{"compound": "SnVS2Se2", "space_group": "#6", "system": "under an applied pressure of 6 GPa", "method": "DFT-LDA", "magnetization M [Bohr magnetons per atom]": 0.11}
{"compound": "CoAl4", "space_group": "R-3m", "method": "HSE06 hybrid DFT", "magnetization M [Bohr magnetons per atom]": 0.29}
{"compound": "CuAgF6", "space_group": "#149", "method": "WC", "magnetization M [Bohr magnetons per atom]": 0.00}
{"compound": "Co3Ta", "space_group": "#59", "method": "DFT-LDA", "magnetization M [Bohr magnetons per atom]": 0.54}
{"compound": "VS2", "space_group": "R-3m", "system": "+1.6% biaxial strain in the (0001) plane", "method": "TM", "magnetization M [Bohr magnetons per atom]": 0.23}
{"compound": "CrRbF6", "space_group": "#148", "system": "-3.6% biaxial strain in (0001), no Poisson relaxation", "method": "r2SCAN meta-GGA", "magnetization M [Bohr magnetons per atom]": 0.12}
{"compound": "MoF3", "space_group": "#167", "method": "r2SCAN meta-GGA", "remark": "not the ground state", "magnetization M [Bohr magnetons per atom]": 0.75}
{"compound": "L12 PtFe3", "method": "BEEF-vdW", "magnetization M [Bohr magnetons per atom]": 2.14, "measured": "saturation moment per atom 2.24 μB (Cu3Au type, 0 K, ordered state)"}
{"compound": "FeSc", "space_group": "#221", "method": "vdW-DF2", "magnetization M [Bohr magnetons per atom]": 0.35}
{"compound": "NiCN2", "space_group": "#187", "method": "optPBE-vdW", "magnetization M [Bohr magnetons per atom]": 0.00}
{"compound": "In2CoAgAu2", "space_group": "#5", "method": "DFT-LDA", "remark": "not the ground state", "magnetization M [Bohr magnetons per atom]": 0.00}
{"compound": "Ni6Rh3ScY2", "space_group": "#12", "method": "optB86b-vdW", "magnetization M [Bohr magnetons per atom]": 0.19}
{"compound": "MnCo", "space_group": "#221", "method": "r²SCAN-L", "magnetization M [Bohr magnetons per atom]": 2.01}
{"compound": "cubic perovskite SrFeO3", "space_group": "Pm-3m", "method": "PBEsol+SOC", "magnetization M [Bohr magnetons per atom]": 0.70, "measured": "saturation moment per atom 0.7 μB (in a saturating field, 4 K, pulsed-field magnetization along [111])"}
{"compound": "InV3O6", "space_group": "#146", "method": "HSE06 hybrid DFT", "magnetization M [Bohr magnetons per atom]": 0.60}
{"compound": "Ag2FeSnS4", "space_group": "Fmm2", "method": "r2SCAN meta-GGA", "magnetization M [Bohr magnetons per atom]": 0.00}
{"compound": "NbCoNiAl", "space_group": "F-43m", "system": "at 1.5 GPa", "method": "DFT (PBEsol)", "magnetization M [Bohr magnetons per atom]": 0.19}
{"compound": "Ni4PdCo", "space_group": "#156", "system": "under uniaxial strain of -1.2% in the [11-20] direction", "method": "DFT (PBEsol)", "magnetization M [Bohr magnetons per atom]": 0.75}
{"compound": "MnAu2Ga", "space_group": "Fm-3m", "system": "+2.4% uniaxial strain along [110]", "method": "SCAN+rVV10", "magnetization M [Bohr magnetons per atom]": 1.04}
{"compound": "Fr2RhF5", "space_group": "P4/mmm", "system": "-3% biaxial strain in the (001) plane, other dimensions held", "method": "r²SCAN-L", "magnetization M [Bohr magnetons per atom]": 0.00}
{"compound": "InCrO2", "space_group": "R-3m", "system": "+1% biaxial strain in the (11-20) plane", "method": "optB88-vdW", "magnetization M [Bohr magnetons per atom]": 0.74}
{"compound": "MnCr2S4", "space_group": "P-1", "system": "on the lattice of MnCr2Se4", "method": "r2SCAN meta-GGA", "remark": "doubtful", "magnetization M [Bohr magnetons per atom]": 0.00, "measured": "unstrained MnCr2S4 (spinel, Fd-3m): saturation moment per atom 0.181 μB (4.2 K, at 10 kOe)"}
{"compound": "GaMoOI4", "space_group": "#5", "method": "TASK", "magnetization M [Bohr magnetons per atom]": 0.14}
{"compound": "SnCrO2", "space_group": "#194", "system": "ε_biax = +0.75% in the (11-20) plane", "method": "r²SCAN+rVV10", "magnetization M [Bohr magnetons per atom]": 0.74}
{"compound": "CeRb2CsCl6", "space_group": "#146", "method": "MGGAC", "magnetization M [Bohr magnetons per atom]": 0.10}
{"compound": "NiMn2Cr", "space_group": "#225", "system": "ε_biax = +2.4% in the (001) plane", "method": "optPBE-vdW", "remark": "doubtful", "magnetization M [Bohr magnetons per atom]": 1.06}
{"compound": "Ni2PdCu", "space_group": "#10", "method": "r²SCAN+rVV10", "magnetization M [Bohr magnetons per atom]": 0.39}
{"compound": "Rh3CoO8", "space_group": "#166", "method": "HISS", "magnetization M [Bohr magnetons per atom]": 0.33}
{"compound": "Mn4CdSe4Te", "space_group": "#8", "method": "TASK", "remark": "not the ground state", "magnetization M [Bohr magnetons per atom]": 2.00}
{"compound": "Ni10SiGe", "space_group": "#2", "method": "DFT (PBEsol)", "magnetization M [Bohr magnetons per atom]": 0.08}
{"compound": "PbPd2Mn", "space_group": "#225", "method": "DFT-LDA", "magnetization M [Bohr magnetons per atom]": 1.05}
{"compound": "Fe2SrO6", "space_group": "#162", "system": "with the lattice vectors of SrRu2O6", "method": "DFT (PBEsol)", "magnetization M [Bohr magnetons per atom]": 0.67}